With HSEsol, we obtain for MgCdSTe in P3m1 (+1% uniaxial strain along [0001], other dimensions held) (remark: without LO-TO splitting) a highest optical phonon frequency at Γ of 346 cm^-1.

Calculations on Sn3S2Se4 in P-3m1 (on the lattice of Zr3S2Se4) with rVV10 (remark: without LO-TO splitting) yield a highest optical phonon frequency at Γ of 315 cm^-1.

With HSE, we obtain for V6Mo3Al2Zn in Immm (remark: without LO-TO splitting) a highest optical phonon frequency at Γ of 377 cm^-1.

Calculations on Ni$_3$Co in R-3m, #166 with r²SCAN (remark: without LO-TO splitting) yield a highest optical phonon frequency at Γ of 302 cm^-1.

Calculations on PbPd$_2$Mn in Fm-3m, #225 (+2.4% biaxial strain in the (001) plane, other dimensions held) with r²SCAN (remark: without LO-TO splitting) yield a highest optical phonon frequency at Γ of 138 cm^-1.

With r²SCAN, we obtain for SnHfO$_4$ in Cmmm, #65 (at 2.5 GPa) (remark: without LO-TO splitting) a highest optical phonon frequency at Γ of 799 cm^-1.

With GGA-PBEsol, we obtain for ordered Rb$_2$Se$_{0.5}$Te$_{0.5}$ in R-3m, #166 (-2.4% biaxial strain in the (11-20) plane) (remark: without LO-TO splitting) a highest optical phonon frequency at Γ of 111 cm^-1.

With PET-OMAD-S (machine-learned potential), we obtain for ordered InP$_{0.5}$As$_{0.25}$Sb$_{0.25}$ in P-42m, #111 (remark: without LO-TO splitting) a highest optical phonon frequency at Γ of 291 cm^-1.

With r²SCAN, we obtain for Cd3SbClI2 in Pm (remark: without LO-TO splitting) a highest optical phonon frequency at Γ of 198 cm^-1.

As measured, Sb2Se3 (Pnma) has a highest zone-centre phonon of 213.3 cm⁻¹ (orthorhombic Pbnm, single crystal, Raman spectroscopy). Calculations on orthorhombic Sb$_2$Se$_3$ with PET-OMat-S+D3(BJ) (machine-learned potential) (remark: without LO-TO splitting) yield a highest optical phonon frequency at Γ of 214 cm^-1.

With GGA-PBEsol, we obtain for NbCdGa2 in P4/mmm (on the lattice of HfCdGa2) (remark: without LO-TO splitting) a highest optical phonon frequency at Γ of 192 cm^-1.

Calculations on AgZrHf in P4/nmm, #129 with GGA-PBEsol (remark: without LO-TO splitting) yield a highest optical phonon frequency at Γ of 191 cm^-1.

With r²SCAN, we obtain for NiCoTiHf in Amm2, #38 (on the lattice of HfZrCoNi) (remark: without LO-TO splitting) a highest optical phonon frequency at Γ of 211 cm^-1.

Calculations on ordered BaScAs$_{0.5}$P$_{0.5}$ in Imma, #74 with r²SCAN (remark: without LO-TO splitting) yield a highest optical phonon frequency at Γ of 300 cm^-1.

With PET-OMAD-S (machine-learned potential), we obtain for Au$_4$Pt in I4/m, #87 (+1.5% biaxial strain in the (100) plane, other dimensions held) (remark: without LO-TO splitting) a highest optical phonon frequency at Γ of 132 cm^-1.

With GGA-PBEsol, we obtain for K3ScNb2O8 in P-3m1 (remark: without LO-TO splitting) a highest optical phonon frequency at Γ of 888 cm^-1.